ZnGeS2 in P4/nmm, at 2 GPa
functional: r²SCAN+rVV10
volume: 21 Å³ per atom

B2 IrAl in Pm-3m, under 3 GPa
functional: PET-OMat-S (machine-learned potential)
volume: 14 Å³ per atom

Ge1 Pd4 Pt2 Si2 in Amm2, under uniaxial strain of -1.6% in the [001] direction
functional: PBE
volume: 15 Å³ per atom

Co1 Fe1 Pt1 Rh1 in Pmmm
functional: SevenNet-0 (machine-learned potential)
volume: 13 Å³ per atom

TiBiRu2O6 in R3, +3% biaxial strain in the (11-20) plane
functional: PBEsol
volume: 12 Å³ per atom

rock-salt tin monotelluride
functional: PBEsol
volume: 31 Å³ per atom
experimental value: volume 31.55 Å³/atom (diffraction)

Fe3 Pt2 Re3 in Amm2, under uniaxial strain of -4.5% in the [001] direction
functional: PET-OMat-S (machine-learned potential)
volume: 13 Å³ per atom

Ba1 I1 P1 in Cc, +0.8% (010) biaxial strain
functional: PW91
volume: 37 Å³ per atom

SiSe2 in P42/mnm
functional: SCAN
volume: 22 Å³ per atom
experimental value: SiSe2 (Ibam): volume 28.25 Å³/atom (diffraction)

As2 Ga2 Li1 in Cmmm
functional: PET-OMAD-S (machine-learned potential)
volume: 18 Å³ per atom

Si4 Ti1 V1 in Amm2, -2.4% (010) biaxial strain
functional: PBEsol
volume: 13 Å³ per atom

AlSb in F-43m
functional: PBEsol
volume: 29 Å³ per atom
experimental value: volume 28.86 Å³/atom (diffraction)

C5 Si4 Ti1 in P3m1
functional: PBEsol
volume: 11 Å³ per atom

C3 Hf8 N3 in C2/m, C2/m-type order, 33% pairs of dissimilar atoms
functional: r2SCAN
volume: 14 Å³ per atom

Co1 Fe1 Mn1 Ni1 in Pmm2
functional: PBEsol
remark: not the ground state
volume: 10 Å³ per atom

Al3N2Sb in P3m1
functional: LAK
volume: 17 Å³ per atom

cubic perovskite lead zirconium oxide, under 4 GPa
functional: PBEsol
volume: 14 Å³ per atom
experimental value: PbZrO3 (Pbam) at ambient pressure: volume 14.25 Å³/atom (300 K, diffraction)

Ge3N4 in P31c, -2.25% uniaxial strain along [1-100]
functional: PBEsol
volume: 12 Å³ per atom

Li1 Na1 O6 Ta2 in Fm-3m, under 2.5 GPa
functional: PBEsol
volume: 12 Å³ per atom

Cr2 Nb1 Si6 in C222, +1% (001) biaxial strain
functional: PBEsol
volume: 13 Å³ per atom

Mo3 N4 Zr1 in P-3m1, P3m1-type order, 12% pairs of dissimilar atoms
functional: PET-MAD-S 1.6 (machine-learned potential)
volume: 11 Å³ per atom

fcc copper
functional: revPBE
volume: 12 Å³ per atom
experimental value: volume 11.81 Å³/atom (diffraction)

F2 N2 Pb1 Si1 in Cmmm
functional: LDA
volume: 12 Å³ per atom

Ge3SiO8 in C2, -0.8% biaxial strain in the (010) plane
functional: PBE
volume: 15 Å³ per atom

Ba2 Fe1 O6 Zr1 in Fm-3m, under 6 GPa
functional: PBE
remark: doubtful
volume: 13 Å³ per atom

Ge3Si in P-6m2
functional: PBE
volume: 23 Å³ per atom

Cu2 In1 O4 Sc1 in P-3m1
functional: r²SCAN+D3(BJ)
volume: 13 Å³ per atom

B2 I8 Mg1 in P-3m1
functional: PBE+D3(BJ)
volume: 39 Å³ per atom

Hf1 O6 Ru1 Sr2 in I4/m, under uniaxial strain of +0.8% in the [100] direction
functional: SevenNet-l3i5 (machine-learned potential)
volume: 13 Å³ per atom

ZrMo2ReS8 in P3m1, +2.4% biaxial strain in the (0001) plane
functional: PBE+D3(BJ)
volume: 19 Å³ per atom

Ga1 N4 Sc3 in C2/m
functional: PBEsol
volume: 11 Å³ per atom

Al1 Au1 Se1 Te1 in Pmm2, under 8 GPa
functional: vdW-DF-C09
volume: 21 Å³ per atom